DFT results

According to PET-OMat-S (machine-learned potential), AlGaScN3 (P3m1) (-1% [1-100] uniaxial strain) has a Tr(κL)/3 at 300 K of 7.149 W/m-K, a phonon thermal conductivity perpendicular to the c-axis at 300 K of 7.945 W/m-K, a c-axis κ_lat at 300 K of 5.556 W/m-K and a mean κ_lat of the monoisotopic crystal at T = 300 K of 7.166 W/m-K.
According to r2SCAN, Zn2SeTe (R3m) has a Tr(κL)/3 at 300 K of 11.79 W/m-K, a phonon thermal conductivity perpendicular to the c-axis at 300 K of 11.89 W/m-K, a c-axis κ_lat at 300 K of 11.59 W/m-K and a mean κ_lat of the monoisotopic crystal at T = 300 K of 12.35 W/m-K.
At the r2SCAN level, HgZn2SSe2 (Imm2) shows a Tr(κL)/3 at 300 K of 2.255 W/m-K and a mean κ_lat of the monoisotopic crystal at T = 300 K of 2.296 W/m-K.
At the PBEsol level, zinc-blende InP shows a Tr(κL)/3 at 300 K of 66.45 W/m-K and a mean κ_lat of the monoisotopic crystal at T = 300 K of 67.17 W/m-K. In the lab, it shows a thermal conductivity of 70 W/(m K) (cubic).
At the PET-OMat-S+D3(BJ) (machine-learned potential) level, fluorite CeO2 (+1.5% [001] uniaxial strain) shows a Tr(κL)/3 at 300 K of 13.06 W/m-K, a phonon thermal conductivity perpendicular to the c-axis at 300 K of 12.60 W/m-K, a c-axis κ_lat at 300 K of 13.97 W/m-K and a mean κ_lat of the monoisotopic crystal at T = 300 K of 13.08 W/m-K. In experiments on unstrained CeO2 (Fm-3m), the thermal conductivity is 11.5 W/(m K) (ceramic, 311 K, bulk density 6.20 g/cm3, not fully dense) and the thermal conductivity is 11.5 W/(m K) (ceramic, 310.9 K, bulk density 6.20 g/cm3).
At the PBEsol level, Mg2SeTe (R-3m) (at 4 GPa) (remark: doubtful) shows a Tr(κL)/3 at 300 K of 5.397 W/m-K, a phonon thermal conductivity perpendicular to the c-axis at 300 K of 5.183 W/m-K, a c-axis κ_lat at 300 K of 5.825 W/m-K and a mean κ_lat of the monoisotopic crystal at T = 300 K of 5.546 W/m-K.
According to PET-OMAD-S+D3(BJ) (machine-learned potential), wurtzite BeO (P63mc) (+1% biaxial strain in the (10-10) plane) has a Tr(κL)/3 at 300 K of 350.1 W/m-K, a phonon thermal conductivity perpendicular to the c-axis at 300 K of 354.1 W/m-K, a c-axis κ_lat at 300 K of 341.9 W/m-K and a mean κ_lat of the monoisotopic crystal at T = 300 K of 357.3 W/m-K. Measurements on unstrained BeO (P63mc) find a thermal conductivity of 270 W/(m K) (ceramic, 298 to 573 K). Measurements on unstrained BeO (beryllia, P63mc) find a thermal conductivity of 260 W/(m K) (298 K). Measurements on unstrained BeO (bromellite, P63mc) find a thermal conductivity of 370 W/(m K) (in the basal plane).
According to PBEsol, B1 CaSe has a Tr(κL)/3 at 300 K of 15.18 W/m-K and a mean κ_lat of the monoisotopic crystal at T = 300 K of 16.54 W/m-K.
At the PET-MAD-S 1.6 (machine-learned potential) level, Cd3Hg2S5 (R3m) shows a Tr(κL)/3 at 300 K of 1.273 W/m-K, a phonon thermal conductivity perpendicular to the c-axis at 300 K of 1.571 W/m-K, a c-axis κ_lat at 300 K of 0.678 W/m-K and a mean κ_lat of the monoisotopic crystal at T = 300 K of 1.291 W/m-K.
At the PET-OMat-S (machine-learned potential) level, ZnAs (Pbca) (at 8 GPa) shows a Tr(κL)/3 at 300 K of 3.392 W/m-K and a mean κ_lat of the monoisotopic crystal at T = 300 K of 3.411 W/m-K. Experiment gives ZnAs (Pbca) at ambient pressure a thermal conductivity of 2 W/(m K) (295 K, total conductivity measured at 2-400 K).
At the r2SCAN level, Mg6ZnO7 (R-3m) shows a Tr(κL)/3 at 300 K of 17.59 W/m-K, a phonon thermal conductivity perpendicular to the c-axis at 300 K of 20.99 W/m-K, a c-axis κ_lat at 300 K of 10.78 W/m-K and a mean κ_lat of the monoisotopic crystal at T = 300 K of 18.70 W/m-K.
According to PET-OMat-S (machine-learned potential), GaAl3N4 (P3m1) has a Tr(κL)/3 at 300 K of 136.1 W/m-K, a phonon thermal conductivity perpendicular to the c-axis at 300 K of 168.4 W/m-K, a c-axis κ_lat at 300 K of 71.62 W/m-K and a mean κ_lat of the monoisotopic crystal at T = 300 K of 141.4 W/m-K.
According to r2SCAN, Ca2NaSbO (P4/mmm) has a Tr(κL)/3 at 300 K of 5.527 W/m-K, a phonon thermal conductivity perpendicular to the c-axis at 300 K of 5.780 W/m-K, a c-axis κ_lat at 300 K of 5.021 W/m-K and a mean κ_lat of the monoisotopic crystal at T = 300 K of 5.588 W/m-K.
At the PET-OMat-S (machine-learned potential) level, Si7C (I-42m) (at 10 GPa) shows a Tr(κL)/3 at 300 K of 79.66 W/m-K, a phonon thermal conductivity perpendicular to the c-axis at 300 K of 85.39 W/m-K, a c-axis κ_lat at 300 K of 68.20 W/m-K and a mean κ_lat of the monoisotopic crystal at T = 300 K of 83.44 W/m-K.
According to PET-OMat-S (machine-learned potential), ordered Mg0.8Zn0.2O (Immm) (-3% isotropic strain within the (010) plane) has a Tr(κL)/3 at 300 K of 15.93 W/m-K and a mean κ_lat of the monoisotopic crystal at T = 300 K of 16.55 W/m-K.
According to PET-OMat-S (machine-learned potential), NbRbTe2 (P-6m2) has a Tr(κL)/3 at 300 K of 3.299 W/m-K, a phonon thermal conductivity perpendicular to the c-axis at 300 K of 4.005 W/m-K, a c-axis κ_lat at 300 K of 1.886 W/m-K and a mean κ_lat of the monoisotopic crystal at T = 300 K of 3.329 W/m-K.
At the r2SCAN level, ordered In0.5Al0.5N (R-3m) (at 3 GPa) (remark: doubtful) shows a Tr(κL)/3 at 300 K of 15.44 W/m-K, a c-axis κ_lat at 300 K of 16.28 W/m-K and a mean κ_lat of the monoisotopic crystal at T = 300 K of 15.46 W/m-K.
According to PET-OMAD-S (machine-learned potential), AlB3N4 (P-43m) (-1.5% [111] uniaxial strain) has a Tr(κL)/3 at 300 K of 148.0 W/m-K, a phonon thermal conductivity perpendicular to the c-axis at 300 K of 145.0 W/m-K, a c-axis κ_lat at 300 K of 153.9 W/m-K and a mean κ_lat of the monoisotopic crystal at T = 300 K of 156.7 W/m-K.
According to PBEsol, zinc-blende CdO has a Tr(κL)/3 at 300 K of 15.45 W/m-K and a mean κ_lat of the monoisotopic crystal at T = 300 K of 16.03 W/m-K.
At the PET-MAD-S 1.6 (machine-learned potential) level, sellaite (MgF2) (+4.5% shear deformation between [001] and [110]) shows a Tr(κL)/3 at 300 K of 21.15 W/m-K, a phonon thermal conductivity perpendicular to the c-axis at 300 K of 17.58 W/m-K, a c-axis κ_lat at 300 K of 28.30 W/m-K and a mean κ_lat of the monoisotopic crystal at T = 300 K of 21.48 W/m-K. As measured, unstrained MgF2 (P42/mnm) has a thermal conductivity of 14.6 W/(m K) (Kodak Irtran 1), a thermal conductivity of 21 W/(m K) (single crystal, in the basal plane) and a thermal conductivity of 0.21 W/(cm K) (single crystal, along c, at 273 or 293 K).
At the PBEsol level, ZnBe3S3Se (R3m) (remark: doubtful) shows a Tr(κL)/3 at 300 K of 24.34 W/m-K, a c-axis κ_lat at 300 K of 8.978 W/m-K and a mean κ_lat of the monoisotopic crystal at T = 300 K of 25.82 W/m-K.
At the PET-MAD-S 1.6 (machine-learned potential) level, zinc-blende ZnS (+2% [110] uniaxial strain) shows a Tr(κL)/3 at 300 K of 36.37 W/m-K and a mean κ_lat of the monoisotopic crystal at T = 300 K of 40.67 W/m-K. In the lab, unstrained ZnS (sphalerite, F-43m) shows a thermal conductivity of 26.6 W/(m K) (single crystal, 273 K).
At the r2SCAN level, PbCu2O2 (C2/c) (remark: doubtful) shows a Tr(κL)/3 at 300 K of 2.939 W/m-K and a mean κ_lat of the monoisotopic crystal at T = 300 K of 2.954 W/m-K.
At the r2SCAN level, Si (P21/m) (remark: doubtful: two programs disagree under PBEsol) shows a Tr(κL)/3 at 300 K of 59.43 W/m-K and a mean κ_lat of the monoisotopic crystal at T = 300 K of 61.76 W/m-K. Experiment gives Si (diamond, Fd-3m) a thermal conductivity of 1.5 W/(cm K), or 150 W/(m K).
At the r2SCAN level, ordered Mg0.5Zn0.5SiP2 (I-4) shows a Tr(κL)/3 at 300 K of 19.31 W/m-K, a phonon thermal conductivity perpendicular to the c-axis at 300 K of 18.70 W/m-K, a c-axis κ_lat at 300 K of 20.53 W/m-K and a mean κ_lat of the monoisotopic crystal at T = 300 K of 19.91 W/m-K.
According to PET-OMat-S (machine-learned potential), B20 RuGe (P213) (+2.25% isotropic strain within the (111) plane) has a Tr(κL)/3 at 300 K of 3.932 W/m-K, a phonon thermal conductivity perpendicular to the c-axis at 300 K of 3.826 W/m-K, a c-axis κ_lat at 300 K of 4.144 W/m-K and a mean κ_lat of the monoisotopic crystal at T = 300 K of 3.992 W/m-K.
At the PET-OMat-S (machine-learned potential) level, ordered BeS0.5Se0.5 (P-4m2) shows a Tr(κL)/3 at 300 K of 78.56 W/m-K, a phonon thermal conductivity perpendicular to the c-axis at 300 K of 85.72 W/m-K, a c-axis κ_lat at 300 K of 64.24 W/m-K and a mean κ_lat of the monoisotopic crystal at T = 300 K of 106.6 W/m-K.
At the PET-OMAD-S (machine-learned potential) level, Al2GaSb3 (C222) shows a Tr(κL)/3 at 300 K of 28.76 W/m-K and a mean κ_lat of the monoisotopic crystal at T = 300 K of 29.25 W/m-K.
According to PET-MAD-S 1.6 (machine-learned potential), ordered AlAs0.2Sb0.8 (Imm2) (at 2 GPa) has a Tr(κL)/3 at 300 K of 26.86 W/m-K and a mean κ_lat of the monoisotopic crystal at T = 300 K of 27.25 W/m-K.
According to rev-vdW-DF2, 4H-SnS2 has a Tr(κL)/3 at 300 K of 8.971 W/m-K, a phonon thermal conductivity perpendicular to the c-axis at 300 K of 12.53 W/m-K, a c-axis κ_lat at 300 K of 1.860 W/m-K and a mean κ_lat of the monoisotopic crystal at T = 300 K of 9.148 W/m-K. In the lab, SnS2 (P-3m1) shows a thermal conductivity of 3.45 W/(m K) (nanostructure, 16 nm, in the basal plane, 295 K, microfabricated thermoelectric measurement platform).
At the PET-OMat-S (machine-learned potential) level, Al2CO (R-3m) (+2.25% isotropic strain within the (10-10) plane) shows a Tr(κL)/3 at 300 K of 7.065 W/m-K, a phonon thermal conductivity perpendicular to the c-axis at 300 K of 7.762 W/m-K, a c-axis κ_lat at 300 K of 5.671 W/m-K and a mean κ_lat of the monoisotopic crystal at T = 300 K of 7.071 W/m-K.
According to PBEsol, O3-NaCoO2 (R-3m) has a Tr(κL)/3 at 300 K of 35.37 W/m-K, a phonon thermal conductivity perpendicular to the c-axis at 300 K of 46.73 W/m-K and a mean κ_lat of the monoisotopic crystal at T = 300 K of 35.39 W/m-K. When NaCoO2 (R-3m) is measured, the thermal conductivity is 37 W/(m K) (in the basal plane, 300 K).